AsIr2LaSi (space group I4mm, No. 107) by DFT-PBEsol => V/N 17.6 Å3/atom
CaCuSr4 (space group P4/mmm, No. 123) by r2SCAN+D3(BJ) => V/N 41.9 Å3/atom
L10 FePt (space group P4/mmm) by MEAM (force field) => V/N 13.3 Å3/atom [experiment: volume 13.70 Å³/atom (diffraction)]
B3Ga4N7 (space group R3, No. 146) by DFT-HSE06 => V/N 8.7 Å3/atom
Ag2BiCs4P (space group Amm2, No. 38) by DFT-r2SCAN => V/N 40.0 Å3/atom
Ir4Rh5Ni (space group P4/mmm) by SevenNet-0 (machine-learned potential) => V/N 14.0 Å3/atom
BeCu2Se4Ti (space group I-42m, No. 121) by DFT-PBEsol => V/N 20.0 Å3/atom
NaO6PbTi2 (space group C2/c, No. 15) by MACE-MPA-0 (machine-learned potential) => V/N 15.6 Å3/atom